First-principles data

Mg₄PdZn (space group C2/m, #12), +0.5% uniaxial strain parallel to [010]
functional: GGA-PBE
longest Pd–neighbour distance in the first coordination sphere: 2.770 Å

BiBr3 (space group P21/c)
functional: PBE+D3(BJ)
V/N: 36 Å3/atom
measured: volume = 33.01 Å³/atom (diffraction)

CsCl-type CoAl
functional: GGA-PBE
V/N: 12 Å3/atom

AlBN₂ (space group R3m, #160)
functional: DFT-LDA
V/N: 8 Å3/atom

LuScTa₂O₈ (space group C2, #5), biaxial ε_∥ = -2%, (001) plane
functional: GGA-PBE
directionally averaged hole effective mass (harmonic mean): 1.975 m₀
E_strained − E_unstrained: 7.145 meV atom⁻¹
direction-averaged in-plane stress σ_ip (positive for tension): -5.034 GPa

Al₃PAs₂ (space group I4̄m2, #119), +2.25% uniaxial strain parallel to [100]
functional: GFN1-xTB (tight binding)
E_strained − E_unstrained: 2.771 meV atom⁻¹
σ_uniaxial (tensile > 0): 1.789 GPa

Li₂PtP₂O₇ (space group Imma, #74)
functional: HSE06@PBE
calculated smallest valence-to-conduction band gap at the same k-point: 2.582 eV

In₈MoSSe₆ (space group P3m1, #156)
functional: rVV10
E_form: -0.3 eV per atom

K₆TaNbSe₁₆ (space group C2, #5)
functional: MACE-MPA-0 (machine-learned potential)
VRH shear modulus G: 6.17 GPa
VRH Young's modulus: 16.26 GPa
Voigt-Reuss-Hill Poisson ratio ν_VRH: 0.317
longitudinal sound speed in the polycrystalline material: 2.435 km/s
transverse sound velocity v_t of the polycrystalline aggregate: 1.261 km/s
Debye temperature from elastic wave velocities: 133.0 K

D023 MnPd₃
functional: LAK
remark: doubtful: it includes the strain energy of another functional's geometry
E_form: -0.3 eV per atom

Hf2ZrVO8 (space group Cmmm)
functional: PBEsol+U
net magnetization: 0.1 μ_B/atom

TlCaCl3 (space group Pm-3m), on the lattice of CsCaCl3
functional: DFT-LDA
VRH shear modulus G: 12.37 GPa
VRH Young's modulus: 32.48 GPa
elastic stiffness coefficient c11: 67.80 GPa
elastic stiffness coefficient c12: 9.47 GPa
elastic stiffness coefficient c44: 6.36 GPa